Simulation summary

Task: estimate the r2SCAN result for CsCdAlF6 (Imma).
Answer: electrons per atom (filled shells, Cs 5p) 6.0, band centre from the valence band top (filled shells, Cs 5p) -4.83 eV, electrons per atom (filled shells, Cd 4d) 10, band centre from the valence band top (filled shells, Cd 4d) -4.78 eV, electrons per atom (filled shells, Al 3p) 0.5 and band centre from the valence band top (filled shells, Al 3p) -3.94 eV

Q: What does r2SCAN give for Nb6MoCo (I4/mmm)?
A: The resistivity times mean free path along worst axis is 14.5 ×10⁻¹⁶ Ω m² and the spin polarisation of current is -27 %.

Q: What does GW (G₀W₀@r2SCAN) give for V2O5 (C2/m)?
A: The computed least direct gap is 3.29 eV, the quasiparticle weight at valence top is 0.71 and the quasiparticle weight at conduction bottom is 0.71.
As measured, V2O5 (Pmmn) has a smallest direct gap of 2.3 eV (powder, diffuse reflectance).

Task: estimate the r2SCAN result for YAl8 (I4/mmm).
Answer: volume 18 Å³/atom

Task: estimate the r2SCAN result for Ir2AgZn3 (Cmmm) (remark: metallic, and in good metals electrons carry most of the heat).
Answer: bulk over shear modulus 2.56, longitudinal sound speed 4.53 km/s, transverse sound speed 2.30 km/s, mean sound speed 2.57 km/s, Debye temperature 318 K and minimum lattice thermal conductivity 0.87 W/(m K)

Task: estimate the r2SCAN result for CaRh2As2 (P4/nmm).
Answer: nearest neighbours (Rh–As) 2.42 Å and nearest neighbours (Ca–As) 3.22 Å

Task: estimate the r2SCAN+rVV10 result for InGa4Te7 (Pmn21).
Answer: magnetic moment 0.0 μB/atom

Task: estimate the r2SCAN result for Sc2Mg5Al (Amm2).
Answer: colour CIELAB (L*) 82, colour CIELAB (a*) 0.00, colour CIELAB (b*) 6 and colour CIELAB (C*) 6

Q: What does r2SCAN give for LaMg8Ir4 (I4/mmm)?
A: The volume is 19 Å³/atom.

Task: estimate the r2SCAN result for LaMg2AuGa (I4mm).
Answer: permittivity at 633 nm (ε1) -9.3 and permittivity at 633 nm (ε2) 19

Task: estimate the r2SCAN+U result for Ca2Cu(PO4)2 (C2/m).
Answer: mean Bader basin volume (Ca) 12.2 Å³, mean Bader basin volume (Cu) 12.9 Å³, mean Bader basin volume (P) 2.7 Å³ and mean Bader basin volume (O) 15.2 Å³

Task: estimate the r2SCAN+U result for BaTi2Nb2O6 (P4/mmm).
Answer: unscreened plasma energy of free electrons 1.86 eV, least unscreened plasma energy over polarisations 0.80 eV, lowest plasmon 0.99 eV, width of clear window above plasmon 0.00 eV, sunlight absorbed by an opaque piece 60 % and daylight through a 10 nm film 36 %